{"formula": "rock-salt magnesium monosulfide", "case": "+2% biaxial strain in the (001) plane", "xc": "RPBE", "mean electron mass [m_e]": 0.36}
{"formula": "magnesium carbodiimide", "sg": "R-3m", "case": "+2.4% biaxial strain in the (0001) plane, other dimensions held", "xc": "GGA-PBE", "mean electron mass [m_e]": 0.92}
{"formula": "C2SiZr", "sg": "R3m", "xc": "GGA-PBE", "mean electron mass [m_e]": 0.48}
{"formula": "HfPdSi", "sg": "F-43m", "xc": "GGA-PBEsol", "mean electron mass [m_e]": 0.65}
{"formula": "AlInN3Sc", "sg": "P3m1", "xc": "GGA-PBE", "mean electron mass [m_e]": 0.54}
{"formula": "Ag2AlGaTe4", "sg": "I-4", "xc": "r2SCAN+rVV10", "mean electron mass [m_e]": 0.11}
{"formula": "calcium molybdenum oxide", "sg": "I4_1/amd", "case": "on the lattice of CaCrO4", "xc": "GGA-PBE", "mean electron mass [m_e]": 1.12}
{"formula": "magnesium aluminium oxide spinel", "sg": "Fd-3m", "case": "-1.5% biaxial strain in the (001) plane", "xc": "GGA-PBEsol", "mean electron mass [m_e]": 0.38}
{"formula": "cristobalite-type boron arsenate", "sg": "I-4", "xc": "PBE+D3(BJ)", "mean electron mass [m_e]": 0.70}
{"formula": "cubic caesium silver antimony chloride", "case": "at 2 GPa", "xc": "PW91", "mean electron mass [m_e]": 0.35}
{"formula": "Cu2O3Si", "sg": "Cmc2_1", "xc": "PBE+U", "mean electron mass [m_e]": 0.62}
{"formula": "zinc-blende SiGe", "sg": "F-43m", "case": "+0.5% biaxial strain in the (001) plane", "xc": "GGA-PBEsol", "mean electron mass [m_e]": 0.28}
{"formula": "TiSi3C4", "sg": "P-4m2", "case": "-2% biaxial strain in the (001) plane", "xc": "LDA", "remark": "doubtful", "mean electron mass [m_e]": 0.74}
{"formula": "fluorite cadmium difluoride", "sg": "Fm-3m", "case": "at 2.5 GPa", "xc": "GGA-PBEsol", "mean electron mass [m_e]": 0.37, "measured": "CdF2 (Fm-3m) at ambient pressure: electron mass = 0.4 m_e"}
{"formula": "S4SnTi", "sg": "I-4", "xc": "AM05", "mean electron mass [m_e]": 0.64}
{"formula": "wurtzite aluminum monophosphide", "xc": "GGA-PBEsol", "mean electron mass [m_e]": 0.32}
{"formula": "marshite (copper monoiodide)", "xc": "GGA-PBEsol", "mean electron mass [m_e]": 0.14, "measured": "electron mass = 0.33 m_e (from emission band temperature shift, exciton-electron collision emission)"}
{"formula": "cadmium(II) telluride", "case": "at 1 GPa", "xc": "GGA-PBE", "mean electron mass [m_e]": 0.06, "measured": "CdTe (F-43m) at ambient pressure: electron mass = 0.11 m_e (298 K)"}
{"formula": "InAl2P2As", "sg": "I-4m2", "xc": "GGA-PBEsol", "remark": "doubtful", "mean electron mass [m_e]": 0.33}
{"formula": "dilithium cyanamide", "sg": "I4/mmm", "case": "+1% uniaxial strain along [001]", "xc": "r²SCAN", "mean electron mass [m_e]": 0.71}
{"formula": "cubic trilithium antimonide", "case": "+0.8% uniaxial strain along [110]", "xc": "GLLB-SC", "mean electron mass [m_e]": 0.36}
{"formula": "rock-salt strontium monoselenide", "xc": "GGA-PBE", "mean electron mass [m_e]": 0.38}
{"formula": "alpha-anhydrous beryllium sulfate", "case": "+1.2% biaxial strain in the (001) plane", "xc": "LDA", "mean electron mass [m_e]": 0.61}
{"formula": "zinc telluride", "case": "at 0.5 GPa", "xc": "GGA-PBEsol", "mean electron mass [m_e]": 0.09, "measured": "ZnTe (cubic (Td), F-43m) at ambient pressure: electron mass = 0.12 m_e (single crystal)"}
{"formula": "NaNSiO", "sg": "R3m", "xc": "r²SCAN", "remark": "doubtful: the gap is so narrow that the bands may be inverted", "mean electron mass [m_e]": 0.18}
{"formula": "dolomite CaMgC2O6", "sg": "R-3", "case": "-1% biaxial strain in the (0001) plane", "xc": "r²SCAN", "remark": "doubtful", "mean electron mass [m_e]": 2.04}
{"formula": "CNNaO", "sg": "R3m", "xc": "r²SCAN", "mean electron mass [m_e]": 0.63}
{"formula": "zinc-blende ZnS", "case": "+3% biaxial strain in the (001) plane", "xc": "WC", "mean electron mass [m_e]": 0.16, "measured": "unstrained ZnS (cubic, F-43m): electron mass = 0.34 m_e"}
{"formula": "wurtzite boron monophosphide", "sg": "P6_3mc", "case": "+0.8% biaxial strain in the (11-20) plane", "xc": "GFN1-xTB (tight binding)", "mean electron mass [m_e]": 0.55, "measured": "unstrained BP (zincblende, F-43m): electron mass = 0.67 m_e (300 K)"}
{"formula": "B4N3P", "sg": "Cm", "xc": "GGA-PBE", "mean electron mass [m_e]": 0.44}
{"formula": "CuAu-ordered GaInP2", "sg": "P-4m2", "case": "+2% biaxial strain in the (001) plane", "xc": "rSCAN", "mean electron mass [m_e]": 0.10, "measured": "GaInP2 (alloy, F-43m): electron mass = 0.092 m_e (film, optically detected cyclotron resonance)"}
{"formula": "AlN2Sc", "sg": "R3m", "case": "-0.8% uniaxial strain along [1-100]", "xc": "LAK", "remark": "doubtful: the k-points may have missed a band edge, or a crossing of bands", "mean electron mass [m_e]": 1.61}